{"compound": "TaNbC", "space_group": "P3m1", "system": "(0001) biaxial strain, ε = +0.75%", "method": "DFT-PBE", "density of states N(E) averaged over approximately EF ± 0.2 eV [states/eV per atom]": 0.301}
{"compound": "Ga2TeSe", "space_group": "R3m", "system": "-3.6% (0001) biaxial strain, out-of-plane dimension fixed", "method": "r²SCAN+D3(BJ)", "remark": "without LO-TO splitting", "highest phonon wavenumber at q = 0 (without LO–TO splitting) [1/cm]": 312}
{"compound": "CeAu4Si2", "space_group": "Cmmm", "method": "DFT-r2SCAN", "highest spin magnetic moment among all atomic sites [μ_B]": 0.954}
{"compound": "Sc2ZnSi", "space_group": "P4/mmm", "system": "at p = 1.5 GPa", "method": "DFT-PBEsol", "density of states N(E) averaged over approximately EF ± 0.2 eV [states/eV per atom]": 0.665, "average Fermi velocity [10⁵ m/s]": 2.944}
{"compound": "W3MoS8", "space_group": "P-6m2", "method": "SevenNet-0+D3(BJ) (machine-learned potential)", "V/N [Å^3/atom]": 17.3}
{"compound": "HfTi3O8", "space_group": "Immm", "method": "DFT-PBE", "directional harmonic mean hole mass ⟨1/mh*⟩⁻¹ [m_e]": 2.571}
{"compound": "MgCdSSe", "space_group": "R3m", "method": "PET-MAD-S 1.6 (machine-learned potential)", "V/N [Å^3/atom]": 20.3}
{"compound": "Al2NP", "space_group": "P3m1", "method": "PBE+D3", "remark": "doubtful", "V/N [Å^3/atom]": 14.9}
{"compound": "Pt8Ge3Si5", "space_group": "Pm", "method": "DFT (LDA)", "shortest bond length from Ge to its first coordination sphere [Å]": 2.479, "longest Ge bond length in the first coordination shell [Å]": 2.918}
{"compound": "KNaVNbO6", "space_group": "Pmmm", "system": "fixed KNaTaNbO6 cell", "method": "rSCAN", "computed band gap Eg [eV]": 0.64}
{"compound": "Hf4CN3", "space_group": "C2/m", "system": "initially C2/m, polymorph 1", "method": "DFT-PBEsol", "V/N [Å^3/atom]": 11.6}
{"compound": "Ge5S2Se3", "space_group": "R-3m", "method": "DFT-PBE", "V/N [Å^3/atom]": 21.6}
{"compound": "Pd3Fe", "space_group": "R-3m", "method": "revTPSS", "net magnetization [Bohr magnetons per atom]": 0.98, "lab value": "Pd3Fe (Cu3Au type, Pm-3m): saturation moment per atom 1 μB (approximate value)"}
{"compound": "NbNiAl2", "space_group": "Fm-3m", "method": "DFT (LDA)", "V/N [Å^3/atom]": 13.8}
{"compound": "PtP2", "space_group": "C2/c", "system": "on the lattice of NiP2", "method": "HSEsol", "computed smallest direct gap [eV]": 0.552}
{"compound": "Ba2TiSnO6", "space_group": "Amm2", "system": "uniaxial strain ∥ [001]: -1%", "method": "SevenNet-l3i5+D3(BJ) (machine-learned potential)", "V/N [Å^3/atom]": 13.7}
{"compound": "HfO2", "space_group": "P4_2/nmc", "system": "at p = 5 GPa", "method": "DFT-PBE", "computed smallest direct gap [eV]": 4.768, "lab value": "HfO2 (monoclinic, P21/c) at ambient pressure: smallest direct gap 5.61 eV (powder, 300 K, diffuse reflectance)"}
{"compound": "Mn4SSeTe2", "space_group": "R3m", "method": "DFT-PBE", "net magnetization [Bohr magnetons per atom]": 2.46}
{"compound": "Sb4SeTe5", "space_group": "P1", "method": "HSE06@PBE", "computed smallest direct gap [eV]": 0.342}
{"compound": "Ge7Si5", "space_group": "Cm", "system": "(001) biaxial strain, ε = -2.4%", "method": "DFT-PBEsol", "lattice parameter along the a axis [Å]": 12.76, "lattice parameter b [Å]": 3.856, "cell length c [Å]": 11.28, "volumetric mass density [g/cm^3]": 4.279, "average nearest-neighbour interatomic distance [Å]": 2.361, "shortest bond length from Ge to its first coordination sphere [Å]": 2.367}
{"compound": "Sn5O6", "space_group": "P2_1/c", "method": "GLLB-SC", "electron effective mass [m_e]": 0.64}
{"compound": "SnMgO2", "space_group": "P4mm", "method": "HSE06@PBE", "computed band gap Eg [eV]": 2.22}
{"compound": "Y2Re4SiGeC2", "space_group": "Amm2", "system": "+2.4% biaxial strain in the (001) plane", "method": "DFT-PBE", "longest Y bond length in the first coordination shell [Å]": 3.447, "strain perpendicular to the (001) plane [%]": -1.935}
{"compound": "Hf6AlSiC4", "space_group": "P-6m2", "method": "DFT-PBE", "V/N [Å^3/atom]": 15.0}